First-principles data

| crystal | symmetry | system | experiment | theory | remark | result |
|---|---|---|---|---|---|---|
| Cd₅ZnS₂Te₄ | #8 | +3% biaxial strain in the (001) plane | - | HSE06 | - | lattice constant a 23.57 Å; lattice constant b 4.565 Å; lattice constant c 7.579 Å; density 5.227 g/cm³; mean distance to the nearest neighbour 2.647 Å; shortest distance from Zn to its first shell of neighbours 2.391 Å |
| C₂₈H₁₂F₄N₄O₂S₂ | #2 | at 2 GPa | C28H12F4N4O2S2 (P-1): a = 7.971, b = 11.72, c = 7.066 Å (single crystal, 298 K, single-crystal X-ray diffraction, on the paper's own axes) | r²SCAN+D3(BJ) | - | lattice constant a 6.568 Å; lattice constant b 7.620 Å; lattice constant c 11.30 Å; density 1.864 g/cm³; mean distance to the nearest neighbour 1.235 Å; shortest distance from N to its first shell of neighbours 1.157 Å |
| SnPbSi4CGe5 | R3 | +0.8% biaxial strain in the (0001) plane | - | r2SCAN | - | lattice constant a 6.791 Å; lattice constant c 19.54 Å; density 5.191 g/cm³; mean distance to the nearest neighbour 2.271 Å; shortest distance from Sn to its first shell of neighbours 2.347 Å; longest distance from Sn to its first shell of neighbours 2.585 Å |
| Mn₅Fe₂Ni₃ | #123 | - | - | PBEsol | - | lattice constant a 2.846 Å; lattice constant c 13.98 Å; density 8.248 g/cm³; mean distance to the nearest neighbour 2.442 Å |
| LaNi | #63 | +1% biaxial strain in the (001) plane | LaNi (Cmcm): a = 3.907, b = 10.81, c = 4.396 Å (on the paper's own axes) | r2SCAN | - | lattice constant a 3.861 Å; lattice constant b 11.11 Å; lattice constant c 4.267 Å; density 7.168 g/cm³; mean distance to the nearest neighbour 2.813 Å; shortest distance from La to its first shell of neighbours 2.954 Å |
| Ge₃As₂Sb | #12 | +1.5% biaxial strain in the (001) plane | - | HSE06+D3 | - | lattice constant a 16.57 Å; lattice constant b 3.945 Å; lattice constant c 9.896 Å; density 5.183 g/cm³; mean distance to the nearest neighbour 2.483 Å; shortest distance from Ge to its first shell of neighbours 2.438 Å |
| GdCoPb₅ | #123 | - | - | PBEsol | - | lattice constant a 4.737 Å; lattice constant c 7.925 Å; density 11.69 g/cm³; mean distance to the nearest neighbour 2.976 Å; shortest distance from Gd to its first shell of neighbours 3.350 Å; longest distance from Gd to its first shell of neighbours 3.386 Å |
| FeCo4Cu8 | C2/m | at 8 GPa | - | PBEsol | - | lattice constant a 7.871 Å; lattice constant b 3.441 Å; lattice constant c 10.24 Å; density 9.617 g/cm³; mean distance to the nearest neighbour 2.421 Å; mean distance from the Cu site to its 12 nearest neighbours 2.471 Å |
| Mn₁₃Fe₃ | #38 | - | - | PBEsol | doubtful | lattice constant a 7.006 Å; lattice constant b 6.870 Å; lattice constant c 7.008 Å; density 8.682 g/cm³; mean distance to the nearest neighbour 2.435 Å; shortest distance from Mn to its first shell of neighbours 2.432 Å |
| ZrCoZn₅ | #123 | - | - | r2SCAN | - | lattice constant a 4.182 Å; lattice constant c 6.239 Å; density 7.259 g/cm³; mean distance to the nearest neighbour 2.542 Å; shortest distance from Co to its first shell of neighbours 2.438 Å; longest distance from Co to its first shell of neighbours 2.438 Å |
| C₁₁H₇AuIN | #2 | at 4 GPa | C11H7AuIN (P-1): a = 4.74, b = 9.804, c = 12.383 Å (single crystal, 296 K, single-crystal X-ray diffraction, on the paper's own axes) | r²SCAN+D3(BJ) | - | lattice constant a 4.270 Å; lattice constant b 9.240 Å; lattice constant c 11.66 Å; density 3.589 g/cm³; mean distance to the nearest neighbour 1.242 Å; shortest distance from H to its first shell of neighbours 1.076 Å |
| La₂NiO₄ | #139 | +2% biaxial strain in the (001) plane | unstrained La2NiO4 (Fmmm): density 7.02 g/cm³ (powder, 298 K, from literature cell parameters, X-ray density); unstrained La2NiO4 (K2NiF4 type, I4/mmm): a = 3.876, c = 12.683 Å | r2SCAN | - | lattice constant a 3.962 Å; lattice constant c 12.30 Å; density 6.889 g/cm³; mean distance to the nearest neighbour 2.128 Å; shortest distance from O to its first shell of neighbours 1.981 Å; longest distance from O to its first shell of neighbours 2.291 Å |
| TiNi₄Al₅ | #123 | - | - | PBEsol | - | lattice constant a 2.857 Å; lattice constant c 15.36 Å; density 5.531 g/cm³; mean distance to the nearest neighbour 2.509 Å |
| Ba₃In₂As₂P₂ | #8 | +1.5% biaxial strain in the (001) plane | - | HSE06 | - | lattice constant a 15.18 Å; lattice constant b 4.495 Å; lattice constant c 10.94 Å; density 4.830 g/cm³; mean distance to the nearest neighbour 2.788 Å; shortest distance from Ba to its first shell of neighbours 3.108 Å |
| TaNb₅N₆ | #146 | - | - | r2SCAN | - | lattice constant a 5.492 Å; lattice constant c 18.06 Å; density 7.703 g/cm³; mean distance to the nearest neighbour 1.974 Å |
| Sr₃HfMn₂O₉ | #164 | - | - | HSE06 | - | lattice constant a 5.487 Å; lattice constant c 6.755 Å; density 6.554 g/cm³; mean distance to the nearest neighbour 2.056 Å |
| ordered In₀.₁₂₅Ga₀.₈₇₅Te₀.₃₇₅Se₀.₆₂₅ | #156 | - | - | HSE06+D3 | - | lattice constant a 3.908 Å; lattice constant c 33.56 Å; density 5.165 g/cm³; mean distance to the nearest neighbour 2.521 Å; shortest distance from Se to its first shell of neighbours 2.503 Å; longest distance from Se to its first shell of neighbours 2.508 Å |
| ZrTi2Pt2NiGe3 | Cm | - | - | HSE06 | - | lattice constant a 13.79 Å; lattice constant b 4.178 Å; lattice constant c 5.942 Å; density 9.158 g/cm³; mean distance to the nearest neighbour 2.492 Å |
| nickel disulphide | #164 | - | NiS2 (pyrite, Pa-3): density 4.46 g/cm³ | r²SCAN+D3(BJ) | - | lattice constant a 3.348 Å; lattice constant c 4.714 Å; density 4.458 g/cm³; mean distance to the nearest neighbour 2.250 Å |
| Co₂Pt₂Ni₃Al₇ | #123 | -1% biaxial strain in the (001) plane | - | PBEsol | - | lattice constant a 2.823 Å; lattice constant c 21.57 Å; density 8.435 g/cm³; mean distance to the nearest neighbour 2.493 Å; shortest distance from Co to its first shell of neighbours 2.449 Å; longest distance from Co to its first shell of neighbours 2.468 Å |
| C10H14MgN4O8 | P-1 | -0.75% biaxial strain in the (001) plane | - | HSE06+D3 | - | lattice constant a 5.216 Å; lattice constant b 7.232 Å; lattice constant c 9.575 Å; density 1.679 g/cm³; mean distance to the nearest neighbour 1.140 Å; shortest distance from H to its first shell of neighbours 0.972 Å |
| Pb₃ZnSSe₃ | #38 | - | - | HSE06 | - | lattice constant a 4.230 Å; lattice constant b 11.46 Å; lattice constant c 9.277 Å; density 7.062 g/cm³; mean distance to the nearest neighbour 2.658 Å; shortest distance from Pb to its first shell of neighbours 2.744 Å |
| ordered Sn₀.₇₅Si₀.₂₅SSe | #10 | - | - | HSE06+D3 | - | lattice constant a 6.323 Å; lattice constant b 3.648 Å; lattice constant c 12.56 Å; density 4.748 g/cm³; mean distance to the nearest neighbour 2.506 Å; β of the conventional cell 91.01 ° |
| VMnAl₂ | #123 | +3% biaxial strain in the (001) plane | - | PBEsol | - | lattice constant a 2.772 Å; lattice constant c 7.030 Å; density 4.914 g/cm³; mean distance to the nearest neighbour 2.596 Å; shortest distance from Mn to its first shell of neighbours 2.558 Å; longest distance from Mn to its first shell of neighbours 2.772 Å |
| Ta2Al3 | Cmcm | at 5 GPa | - | r2SCAN | - | lattice constant a 2.793 Å; lattice constant b 25.61 Å; lattice constant c 4.407 Å; density 9.329 g/cm³; mean distance to the nearest neighbour 2.621 Å; shortest distance from Ta to its first shell of neighbours 2.707 Å |
| C6H4ClNO | P21 | - | - | r²SCAN+D3(BJ) | - | lattice constant a 7.207 Å; lattice constant c 11.40 Å; density 1.570 g/cm³; mean distance to the nearest neighbour 1.201 Å; β of the conventional cell 102.8 °; shortest distance from H to its first shell of neighbours 1.080 Å |
| SrNiGe2 | Cmcm | +1.2% biaxial strain in the (010) plane | SrNiGe2 (Cmcm): a = 4.429, b = 17.42, c = 4.2 Å (single crystal, single-crystal X-ray diffraction, on the paper's own axes) | r2SCAN | - | lattice constant a 4.459 Å; lattice constant b 16.98 Å; lattice constant c 4.228 Å; density 6.050 g/cm³; mean distance to the nearest neighbour 2.589 Å; shortest distance from Ge to its first shell of neighbours 2.368 Å |
| cuprous phosphate | #164 | - | - | r²SCAN+D3(BJ) | - | lattice constant a 6.304 Å; lattice constant c 5.117 Å; density 5.386 g/cm³; mean distance to the nearest neighbour 1.704 Å |
| Be2STe | I-42d | - | - | r2SCAN | - | lattice constant a 5.266 Å; lattice constant c 10.49 Å; density 4.056 g/cm³; mean distance to the nearest neighbour 2.216 Å |
| ordered Cd₀.₆₂₅Hg₀.₃₇₅S | #156 | P3m1 order with 25% unlike pairs | - | r2SCAN | - | lattice constant a 4.181 Å; lattice constant c 27.20 Å; density 5.727 g/cm³; mean distance to the nearest neighbour 2.554 Å |
| LuVPO | #51 | +1% biaxial strain in the (100) plane | - | HSE06 | - | lattice constant a 5.602 Å; lattice constant b 4.152 Å; lattice constant c 5.998 Å; density 6.497 g/cm³; mean distance to the nearest neighbour 2.256 Å; shortest distance from Lu to its first shell of neighbours 2.121 Å |
| Sr3RuFe2O9 | P-3m1 | - | - | r2SCAN | - | lattice constant a 5.499 Å; lattice constant c 6.750 Å; density 5.821 g/cm³; mean distance to the nearest neighbour 2.100 Å; shortest distance from Sr to its first shell of neighbours 2.747 Å; longest distance from Sr to its first shell of neighbours 2.763 Å |